Ga₄PAs₃ (Amm2); LDA; theoretical band gap: 0.58 eV; vs experiment: Ga4PAs3 (alloy, F-43m): band gap 1.72 eV (film, photoluminescence)
Sc2In2GaN5 (R3m), +1.5% biaxial strain in the (0001) plane; BLYP; theoretical band gap: 1.01 eV
α-vanadium pentoxide (Pmmn); LDA (remark: doubtful: it relaxed to a cell whose proportions differ from the given one's by over 8%); theoretical band gap: 1.25 eV; vs experiment: optical gap 2.2 eV (orthorhombic, single crystal, optical absorption edge)
zirconium disulfide, 2D sheet; MS2; theoretical band gap: 1.50 eV
Sb (I41/amd); PBEsol; theoretical band gap: 0.00 eV; vs experiment: Sb (amorphous): band gap 0.1 eV
KLiTa₂O₆ (R3m); r2SCAN; theoretical band gap: 2.41 eV
ZnTe (F-43m), +1.5% biaxial strain in the (110) plane; GW (G₀W₀@PBE); theoretical band gap: 2.04 eV; vs experiment: unstrained ZnTe (cubic, F-43m): band gap 2.2 eV (298 K)
Zr₅Sn₃O (P6₃/mcm), +6.75% shear strain between [0001] and [1-100]; PBEsol; theoretical band gap: 0.00 eV
SnSi₃O₈ (C2/m), on the lattice of GeSi3O8; PBEsol; theoretical band gap: 4.03 eV
InAl₂NP₂ (P3m1), on the lattice of GaAl2NP2; vdW-DF-C09; theoretical band gap: 0.00 eV
TlInS₃ (R3m), -1% biaxial strain in the (0001) plane; PBE+D3(BJ); theoretical band gap: 0.00 eV
BiVC₂ (P6₃mc); HSE06; theoretical band gap: 0.36 eV
Ta₂NbCo₉ (P-3m1), at 10 GPa; LDA; theoretical band gap: 0.00 eV
Al2SeS (R3m); r²SCAN+D3(BJ); theoretical band gap: 1.65 eV
Pt₂Si₃ (P6₃/mmc), -2.25% biaxial strain in the (0001) plane; PBE; theoretical band gap: 0.00 eV
W₂MoO₉ (Cmmm), +1.6% biaxial strain in the (001) plane; revPBE; theoretical band gap: 0.28 eV
SrSnS₃ (R3m), at 3 GPa; HSEsol; theoretical band gap: 0.69 eV
LaMnSi2 (Cmcm); LAK; theoretical band gap: 0.00 eV
TaWMoSi6 (Cm); LDA; theoretical band gap: 0.00 eV
WMoS₂Te₂ (P-6m2), +1.6% biaxial strain in the (10-10) plane, other dimensions held; PBE; theoretical band gap: 0.00 eV
SnSi3 (P-4m2); HSE06@PBE; theoretical band gap: 0.68 eV
Ga₂Al₂AsSb₃ (Pm); r²SCAN+rVV10; theoretical band gap: 0.50 eV
rock salt aluminum nitride, -3% biaxial strain in the (001) plane, other dimensions held; GW (G₀W₀@LDA); theoretical band gap: 6.29 eV; vs experiment: unstrained AlN (hexagonal, P63mc): band gap 6.3 eV
rock-salt CsCl (Fm-3m), -2% biaxial strain in the (001) plane; GW (G₀W₀@PBE); theoretical band gap: 7.57 eV; vs experiment: unstrained CsCl (CsCl type, Pm-3m): band gap 8.3 eV (mostly low-temperature values)